RPBE predicts that the (100) surface of SnGeO4 (I-4m2) (7.8 Å film) has a calculated band gap of 1.7 eV.
DFT (r2SCAN) gives the (010) surface of WMo (Cmmm) (9.0 Å film) a calculated band gap of 0.0 eV.
PBE+D3 gives a (10-10) surface slab of Sn2AgAu (about 7 Å thick, with Pb for the outermost Sn) a calculated band gap of 0.0 eV.
DFT (LDA) gives cubic Sn3CaTe4 (#221) (remark: doubtful: so small a gap may close between the k-points) a calculated band gap of 0.0 eV.
PBE+D3(BJ) gives BaSi2 (P6/mmm) a calculated band gap of 0.0 eV. Experimentally, BaSi2 (phase not stated) has a band gap of 1.3 eV (approximate value).
DFT (LDA) gives a sheet of WS2 (P63/mmc) (5 layers) a calculated band gap of 0.9 eV. In experiments on WS2 (bilayer, P63/mmc), the optical gap is 1.73 eV (few layers, 2 layers, 300 K, photoluminescence).
optB88-vdW predicts that monoclinic molybdenum diarsenide (MoAs2) (#12) has a calculated band gap of 0.0 eV. In the lab, it shows a band gap of 0 eV (a metal, no gap).
WC predicts that the (110) surface plane of zinc-blende aluminum arsenide (#216) (10.0 Å film) has a calculated band gap of 0.7 eV. In the lab, bulk AlAs (cubic, F-43m) shows a band gap of 2.16 eV (indirect).